{"compound": "α-PbO", "space_group": "P4/nmm", "method": "PBE+D3(BJ)", "volume [Å³ per atom]": 20.2, "experiment": "volume = 19.63 Å³/atom (78 K, diffraction)"}
{"compound": "Ir3Se8", "space_group": "R-3", "method": "PBEsol", "volume [Å³ per atom]": 19.2}
{"compound": "SiO2 (silicon(IV) oxide)", "space_group": "P6_322", "system": "(11-20) biaxial strain, ε = -0.75%", "method": "PBE", "volume [Å³ per atom]": 16.0, "experiment": "unstrained SiO2 (P3221): volume = 12.56 Å³/atom (298 K, diffraction)"}
{"compound": "rutile SnO2", "space_group": "P42/mnm", "method": "AM05", "volume [Å³ per atom]": 12.5, "experiment": "volume = 11.92 Å³/atom (diffraction)"}
{"compound": "TaWCrC", "space_group": "P3m1", "method": "MACE-MPA-0 (machine-learned potential)", "volume [Å³ per atom]": 13.3}
{"compound": "orthorhombic zinc germanium dinitride", "space_group": "Pna2_1", "system": "(001) biaxial strain, ε = +1.5%", "method": "PBE+D3+U", "volume [Å³ per atom]": 11.4, "experiment": "unstrained ZnGeN2 (Pna21): volume = 11.40 Å³/atom (diffraction)"}
{"compound": "Ge5Si7", "space_group": "Cm", "method": "GFN1-xTB (tight binding)", "volume [Å³ per atom]": 22.9}
{"compound": "LiPdIn2", "space_group": "Fm-3m", "method": "PBEsol", "volume [Å³ per atom]": 17.2}
{"compound": "Zr10AlPb6Sn", "space_group": "P-31m", "method": "PBEsol", "volume [Å³ per atom]": 22.0}
{"compound": "LaBiFe2O6", "space_group": "R32", "system": "(0001) biaxial strain, ε = -2.4%", "method": "SevenNet-0 (machine-learned potential)", "volume [Å³ per atom]": 12.0}
{"compound": "AgAu4In", "space_group": "P-6m2", "method": "PBEsol", "volume [Å³ per atom]": 17.9}
{"compound": "Zn2SnSiO6", "space_group": "R3", "system": "(0001) biaxial strain, ε = -1.2%", "method": "PBEsol", "volume [Å³ per atom]": 10.0}